trigonal Ba2 Ge1 Te3 (space group No. 164), cell parameters taken from Pb2GeTe3 by HSE06@PBE => computed Eg^dir 0.912 eV
monoclinic Al1 N2 O1 Ta1 (space group No. 12), under biaxial strain of +2.4% in the (001) plane by HSE06@PBE => computed Eg^dir 2.783 eV
2H-Si0.5Ge0.5 by DFT (PBE) => computed Eg^dir 0.360 eV
trigonal As3 Bi1 Ca3 P2 Zn6 (space group No. 157) by HSEsol => computed Eg^dir 1.048 eV
tetragonal Cd1 Mg6 O8 Zn1 (space group No. 123), -2% strain applied along the [001] axis by DFT (PBE) => computed Eg^dir 3.304 eV
YScTa2O8 (space group P2), +1.5% biaxial strain in the (001) plane by DFT-LDA => computed Eg^dir 4.110 eV
monoclinic O3 Y2 (space group No. 12), cell parameters taken from La2O3 by DFT (PBE) => computed Eg^dir 3.262 eV; vs experiment: unstrained O3 Y2 (bixbyite, Ia-3): band gap = 5.5 eV
hexagonal BN, under uniaxial strain of +3% in the [1-100] direction, other dimensions fixed by HSE06 hybrid DFT => computed Eg^dir 4.666 eV; vs experiment: BN (hexagonal (layered), P63/mmc): smallest direct gap = 6.42 eV (film, 300 K, photocurrent excitation spectroscopy)
monoclinic ordered CdTe0.5Se0.5 (space group No. 8), -1.5% strain applied along the [010] axis by r2SCAN meta-GGA => computed Eg^dir 0.862 eV
cubic Br6 Cs2 In1 Sb1 (space group No. 225), under biaxial strain of -2% in the (111) plane by DFT (PBE) => computed Eg^dir 0.429 eV
BaCl2 (space group P-62m) by GW (G0W0@PBE) => computed Eg^dir 6.757 eV
Hf3 S1 Se7 Sn1, 2D sheet by BLYP => computed Eg^dir 0.856 eV